DFT results

At the r2SCAN+rVV10 level, Zn$_{2}$In$_{2}$S$_{5}$ [R3m] shows a cell volume per atom of 21.8 Å3/atom. Experimentally, it has a volume of 22.00 Å³/atom (diffraction).